1. fcc Ca, under an applied pressure of 2 GPa: PBEsol lattice parameter a 5.282 Å, mass per unit volume 1.806 g cm⁻³, average nearest-neighbour interatomic distance 3.735 Å, minimum first-shell coordination distance d_min of Ca 3.735 Å, maximum first-shell bond length around calcium 3.735 Å, volume change -9.167 % [experiment: Ca (Fm-3m) at ambient pressure: density 1.54 g/cm³ (given as relative density); Ca (α, Fm-3m) at ambient pressure: a = 5.588 Å (299 K)]
2. rhombohedral InF3 (space group R-3c, no. 167): PBEsol (remark: doubtful) lattice parameter a 5.345 Å, lattice parameter c 14.56 Å [experiment: a = 5.419, c = 14.43 Å (VF3 type)]
3. half-Heusler NiScSb (space group F-43m, no. 216): PBEsol lattice parameter a 6.036 Å, mass per unit volume 6.809 g cm⁻³, average nearest-neighbour interatomic distance 2.614 Å, minimum first-shell coordination distance d_min of Ni 2.614 Å, maximum first-shell bond length around nickel 2.614 Å [experiment: a = 6.065 Å (MgAgAs type (half-Heusler))]
4. zinc-blende GaSb (space group F-43m), at 2 GPa: PBEsol lattice parameter a 6.040 Å, mass per unit volume 5.773 g cm⁻³, average nearest-neighbour interatomic distance 2.615 Å, minimum first-shell coordination distance d_min of Sb 2.615 Å, maximum first-shell bond length around antimony 2.615 Å, volume change -3.502 % [experiment: GaSb (diamond-like, F-43m) at ambient pressure: a = 6.095 Å; GaSb (zincblende, F-43m) at ambient pressure: density 5610 kg/m³ (298 K)]
5. tetragonal Ge2SiC (space group P-4m2, no. 115), +3% isotropic strain within the (001) plane: r2SCAN lattice parameter a 3.677 Å, lattice parameter c 5.050 Å, mass per unit volume 4.508 g cm⁻³, average nearest-neighbour interatomic distance 2.183 Å, minimum first-shell coordination distance d_min of Ge 2.130 Å, maximum first-shell bond length around germanium 2.341 Å
6. zinc blende SiC: PBEsol lattice parameter a 4.357 Å, mass per unit volume 3.221 g cm⁻³, average nearest-neighbour interatomic distance 1.886 Å, minimum first-shell coordination distance d_min of Si 1.886 Å, maximum first-shell bond length around silicon 1.886 Å [experiment: a = 4.348 Å (cubic), density 3.217 g/cm³ (β, zincblende, x-ray)]
7. β-Sn (space group I41/amd), at 4.5 GPa: PBEsol lattice parameter a 5.699 Å, lattice parameter c 3.092 Å, mass per unit volume 7.852 g cm⁻³, average nearest-neighbour interatomic distance 2.952 Å, minimum first-shell coordination distance d_min of Sn 2.952 Å, maximum first-shell bond length around tin 3.092 Å [experiment: Sn (bct, I41/amd) at ambient pressure: a = 5.83, c = 3.18 Å (293 K); Sn (white tin, I41/amd) at ambient pressure: density 7.3 g/cm³ (293 K)]
8. rutile GeO2 (space group P42/mnm), -3.6% biaxial strain in the (001) plane: PBEsol lattice parameter a 4.271 Å, lattice parameter c 2.962 Å, mass per unit volume 6.432 g cm⁻³, average nearest-neighbour interatomic distance 1.841 Å, minimum first-shell coordination distance d_min of Ge 1.841 Å, maximum first-shell bond length around germanium 1.893 Å [experiment: unstrained GeO2 (rutile, P42/mnm): a = 4.403, c = 2.866 Å, density 6.28 g/cm³ (298 K)]
9. cubic ReO3, -3% isotropic strain within the (111) plane: PBEsol lattice parameter a 3.719 Å, mass per unit volume 7.582 g cm⁻³, average nearest-neighbour interatomic distance 1.860 Å, minimum first-shell coordination distance d_min of Re 1.860 Å, maximum first-shell bond length around rhenium 1.860 Å, strain component in the direction normal to (111) 3.641 % [experiment: unstrained ReO3 (Pm-3m): density 7.43 g/cm³; unstrained ReO3 (simple cubic, Pm-3m): a = 3.734 Å]
10. NaCl-type BaSe: PBEsol lattice parameter a 6.559 Å, mass per unit volume 5.092 g cm⁻³, average nearest-neighbour interatomic distance 3.279 Å, average distance from Se to its 6 nearest neighbors 3.279 Å [experiment: a = 6.59 Å (powder, X-ray diffraction), density 5.02 g/cm³ (B1)]
11. fcc Ba: PBEsol lattice parameter a 6.158 Å, mass per unit volume 3.906 g cm⁻³, average nearest-neighbour interatomic distance 4.355 Å [experiment: Ba (Im-3m): density 3594 kg/m³ (293 K)]
12. alpha-Ga2O3, under an applied pressure of 3 GPa: PBEsol lattice parameter a 4.986 Å, lattice parameter c 13.38 Å, mass per unit volume 6.480 g cm⁻³, average nearest-neighbour interatomic distance 1.923 Å, minimum first-shell coordination distance d_min of Ga 1.923 Å, maximum first-shell bond length around gallium 2.072 Å [experiment: Ga2O3 (corundum, R-3c) at ambient pressure: a = 4.982, c = 13.439 Å; Ga2O3 (α, R-3c) at ambient pressure: density 6.4 g/cm³]